Computed values

## tantalum arsenide TaAs (I4₁md), (001) biaxial strain, ε = +0.8%
PET-OMat-S (machine-learned potential) results
remark: without LO-TO splitting
top optical phonon: 248 cm-1
measured: unstrained TaAs (non-centrosymmetric body-centred tetragonal, I41md): highest zone-centre phonon = 260.9 cm⁻¹ (single crystal, 300 K, polarized Raman scattering)

## strontium hafnium zirconium oxide Sr₂HfZrO₆ (Fm3̄m)
GGA-PBE results
remark: without LO-TO splitting
top optical phonon: 828 cm-1

## rocksalt BaS (Fm3̄m)
GGA-PBE results
remark: without LO-TO splitting
top optical phonon: 138 cm-1
measured: highest zone-centre phonon = 150 cm⁻¹ (infrared reflection TO mode)

## B3AlN2P2 (P3m1)
PET-OMat-S (machine-learned potential) results
remark: without LO-TO splitting
top optical phonon: 919 cm-1

## Sb2O3 (P-3m1)
r2SCAN+D4 results
remark: without LO-TO splitting
top optical phonon: 466 cm-1
measured: Sb2O3 (Pccn): highest zone-centre phonon = 683.3 cm⁻¹ (powder, Raman)

## hafnium titanium molybdenum nitride Hf₂TiMoN₄ (R3m)
PET-OMAD-S (machine-learned potential) results
remark: without LO-TO splitting
top optical phonon: 581 cm-1

## 2H delafossite CuInO₂, uniaxial [0001] strain of +3%, laterally clamped
PET-OMAD-S (machine-learned potential) results
remark: without LO-TO splitting
top optical phonon: 641 cm-1
measured: unstrained CuInO2 (3-layer polytype, R-3m): highest zone-centre phonon = 678 cm⁻¹ (powder, Raman)

## Ga3AlAs4 (Amm2), +2.25% shear strain between [100] and [010]
GGA-PBEsol results
remark: without LO-TO splitting
top optical phonon: 361 cm-1

## hafnium titanium boride HfTiB₂ (P2₁/m)
PET-OMat-S (machine-learned potential) results
remark: without LO-TO splitting
top optical phonon: 709 cm-1

## SnO, sheet, +1.6% biaxial strain in its plane
PBE+D3 results
remark: without LO-TO splitting
top optical phonon: 548 cm-1

## cubic SrTiO3 (Pm-3m)
GGA-PBEsol results
remark: without LO-TO splitting
top optical phonon: 533 cm-1
measured: highest zone-centre phonon = 546.1 cm⁻¹ (cubic perovskite, single crystal, 300 K, FTIR reflectivity)

## Mg₂SnGeO₆ (R3), under an applied pressure of 4 GPa
rigid-ion Morse (force field) results
remark: without LO-TO splitting
top optical phonon: 825 cm-1

## intermetallic RbAu (Pm3̄m), fixed CsAu cell
CHGNet 0.3.0 (machine-learned potential) results
remark: without LO-TO splitting
top optical phonon: 26 cm-1

## platinum palladium silicide PtPdSi (P6̄2m), (0001) biaxial strain, ε = -0.5%
SevenNet-l3i5 (machine-learned potential) results
remark: without LO-TO splitting
top optical phonon: 358 cm-1

## magnesium cadmium zinc oxide Mg₆CdZnO₈ (Cmmm)
MACE-MPA-0 (machine-learned potential) results
remark: without LO-TO splitting
top optical phonon: 560 cm-1

## tin silicide SnSi₅ (P3m1), (0001) biaxial strain, ε = +2.4%
r²SCAN results
remark: without LO-TO splitting
top optical phonon: 488 cm-1

## In₃P₂As (Imm2)
LDA results
remark: without LO-TO splitting
top optical phonon: 332 cm-1

## aluminum yttrium lutetium oxide AlYLu₂O₆ (R32)
MACE-MPA-0 (machine-learned potential) results
remark: without LO-TO splitting
top optical phonon: 701 cm-1

## intermetallic Hf₂AgCd (P4mm), (001) biaxial strain, ε = +3%
PET-OMAD-S (machine-learned potential) results
remark: without LO-TO splitting
top optical phonon: 156 cm-1

## Mn₃PO₇ (R3m)
GGA-PBEsol results
remark: without LO-TO splitting
top optical phonon: 1017 cm-1

## TiSi₂C₃ (P6₃mc)
GGA-PBEsol results
remark: without LO-TO splitting
top optical phonon: 853 cm-1

## Mg₂GeO₄ (P3̄m1), (0001) biaxial strain, ε = -0.5%
GGA-PBE results
remark: without LO-TO splitting
top optical phonon: 750 cm-1
measured: unstrained Mg2GeO4 (Fd-3m): highest zone-centre phonon = 777 cm⁻¹ (powder, Raman)

## intermetallic HfNiSn (F4̄3m), fixed HfPdSn cell
r²SCAN results
remark: without LO-TO splitting
top optical phonon: 182 cm-1

## CdHgSTe (R3m), ε_biax = +3% in the (0001) plane, all other strains zero
GGA-PBE results
remark: without LO-TO splitting
top optical phonon: 229 cm-1

## Be12Ni (I4/mmm)
GGA-PBE results
remark: without LO-TO splitting
top optical phonon: 872 cm-1

## magnesium cadmium sulfide MgCdS₂ (P4/mmm)
PET-MAD-S 1.6 (machine-learned potential) results
remark: without LO-TO splitting
top optical phonon: 283 cm-1

## intermetallic PbSn (R3̄m), (101̄0) biaxial strain, ε = +1.5%
GGA-PBE results
remark: without LO-TO splitting
top optical phonon: 71 cm-1

## B₂Te₃ (R3̄c)
rev-vdW-DF2 results
remark: without LO-TO splitting
top optical phonon: 654 cm-1

## 1T-PtSe2 (P-3m1), -1% uniaxial strain along [0001]
PBE+D3(BJ) results
remark: without LO-TO splitting
top optical phonon: 216 cm-1

## Sc2PtLi (Fm-3m), on the lattice of Sc2PtGa
PET-OMAD-S (machine-learned potential) results
remark: without LO-TO splitting
top optical phonon: 381 cm-1

## intermetallic LiCu₃In₂ (P6̄m2)
MACE-MPA-0 (machine-learned potential) results
remark: without LO-TO splitting
top optical phonon: 271 cm-1

## barium lead sulfide BaPb₂S₃ (P3̄m1)
PET-OMat-S (machine-learned potential) results
remark: without LO-TO splitting
top optical phonon: 230 cm-1